Calculated properties

## CdYCsSe3 (Cmcm, #63)
LDA results
calculated bandgap energy: 2.1 eV
measured: optical gap 2.54 eV (for light along the 11.1 Å axis, at an unstated temperature, by optical absorption, on a single crystal)